Simulation summary

When CsBi2ClF6 (space group C2/m) is calculated with r2SCAN+rVV10, the volume is 18.2 Å³ per atom.
When CsBrO3 (space group R3m, no. 160) is calculated with DFT-r2SCAN, the volume is 20.2 Å³ per atom.
We ran DFT-r2SCAN on LiIrIn2 (space group Fm-3m) and found that its volume is 17.0 Å³ per atom. Experimentally, LiIrIn2 (Fm-3m) has a volume of 16.88 Å³/atom (diffraction).
We ran DFT-r2SCAN on ordered Sr0.75Ca0.25F2 (space group Pm-3m, no. 221) and found that its volume is 15.5 Å³ per atom.
When ordered Ta0.5Nb0.5S2 (space group P2/m, no. 10) is calculated with optB86b-vdW, the volume is 19.2 Å³ per atom.
We ran DFT-r2SCAN on BaGaSbO (space group Pmn2_1, no. 31) (NM calculation) and found that its volume is 26.3 Å³ per atom.
We ran DFT-r2SCAN on Mg2PdB2 (space group P-6m2, no. 187) and found that its volume is 12.3 Å³ per atom.
When Pd5InS (space group P4/mmm) is calculated with DFT-r2SCAN, the volume is 15.8 Å³ per atom.
When Na2Al2O(BO3)2 (space group R3, no. 146) is calculated with DFT-r2SCAN, the volume is 12.0 Å³ per atom. Experimentally, Na2Al2O(BO3)2 (P-31c) has a volume of 11.78 Å³/atom (diffraction).
When LiMgSb (space group P4_2/mmc, no. 131) is calculated with DFT-r2SCAN, the volume is 24.2 Å³ per atom.
We ran DFT-r2SCAN on CaPdIn (space group P-62m, no. 189) and found that its volume is 22.5 Å³ per atom.
We ran r2SCAN+rVV10 on CsRh2Se2 (space group I4/mmm, no. 139) and found that its volume is 23.7 Å³ per atom.
We ran DFT-r2SCAN on CeZr2O6 (space group Pca2_1, no. 29) and found that its volume is 12.2 Å³ per atom.
We ran DFT-r2SCAN on AcCuO3 (space group Pm-3m) and found that its volume is 12.0 Å³ per atom.
We ran DFT-r2SCAN on Bi2HgSe2Cl4 (space group C2/m, no. 12) and found that its volume is 27.4 Å³ per atom.
We ran r2SCAN+rVV10 on KNaAs2Te4 (space group P1, no. 1) and found that its volume is 35.0 Å³ per atom.